Computed values

ordered NaCl₀.₅I₀.₅ (space group Amm2, #38) / rev-vdW-DF2 (remark: doubtful) / hole conductivity effective mass (directional harmonic mean): 0.850 m₀
titanium tungsten carbide TiWC (space group P3m1, #156) / SevenNet-l3i5 (machine-learned potential) / G_VRH: 83.45 GPa / VRH Young's modulus: 222.9 GPa / single-crystal elastic constant C11: 332.6 GPa / single-crystal elastic constant C12: 139.8 GPa / single-crystal elastic constant C13: 183.3 GPa / single-crystal elastic constant C33: 370.5 GPa
iron zinc chromium oxide FeZnCr₄O₈ (space group Cm, #8) / PBE+U / lattice parameter a: 10.36 angstrom / b-axis length: 6.050 angstrom / lattice parameter c: 10.36 angstrom / β (conventional cell): 108.5 °
Cr₄OS₃Cl₄ (space group Pmm2, #25), at the lattice parameters of Cr₄OS₃Br₄ / rev-vdW-DF2 / largest local magnetic moment (spin contribution): 3.002 μB
Sr2HfTiO6 (space group Amm2), -3% uniaxial strain along [010] / DFT (PBEsol) (remark: doubtful) / hole conductivity effective mass (directional harmonic mean): 1.443 m₀
Mo-Re compound Mo₃Re₇ (space group P3m1, #156) / SevenNet-l3i5 (machine-learned potential) / cell volume per atom: 15.5 Å³ per atom
hafnium vanadium oxide HfVO₄ (space group P2₁/c, #14) / r2SCAN meta-GGA (remark: doubtful: the average over energy may be far from the value at the Fermi level itself, and can even change the other way) / DOS within ~0.4 eV of E_F: 0.270 states/eV per atom
strontium lead fluoride SrPbF₄ (space group P4/nmm, #129) / PET-MAD-S 1.6+D3(BJ) (machine-learned potential) / cell volume per atom: 16.0 Å³ per atom
molybdenum vanadium tin selenide MoVSn₂Se₈ (space group P2/m, #10), at a pressure of 6 GPa / DFT-LDA / cell volume per atom: 20.4 Å³ per atom
Au2Ni3Sn2 (space group Cm) / MACE-MPA-0 (machine-learned potential) / heat of formation: -0.09 eV atom⁻¹
ceria (ceric oxide) (space group Fm-3m, #225), +1% equibiaxial strain in (001) / DFT (PBEsol) / cell volume per atom: 13.3 Å³ per atom; vs expt.: unstrained CeO2 (Fm-3m): volume 13.18 Å³/atom (298 K, diffraction)
inverse spinel magnesium orthostannate (space group Imma, #74) / MACE-MPA-0 (machine-learned potential) / heat of formation: -2.42 eV atom⁻¹
ScGe₂SbTe₅ (space group P3m1, #156), -0.5% equibiaxial strain in (10-10) / DFT-LDA / hole conductivity effective mass (directional harmonic mean): 0.101 m₀
calcium titanium niobium oxide Ca₂TiNbO₆ (space group Pmm2, #25) / SevenNet-0 (machine-learned potential) / cell volume per atom: 12.8 Å³ per atom
magnesium zinc oxide Mg₄Zn₃O₇ (space group Cm, #8), ε_[001] = -1.5%, uniaxial / DFT (PBEsol) / lattice parameter a: 13.06 angstrom / b-axis length: 3.011 angstrom / lattice parameter c: 7.228 angstrom / calculated density: 5.094 g/cm^3 / nearest-neighbor distance averaged over all atoms: 2.099 angstrom / shortest Mg–X distance (X in the first shell): 2.088 angstrom
Fe5Ni2 (space group C2/m), -1.2% biaxial strain in the (001) plane / DFT (PBE) / longest Fe bond length in the first coordination shell: 3.075 angstrom / (001) out-of-plane strain: 0.803 %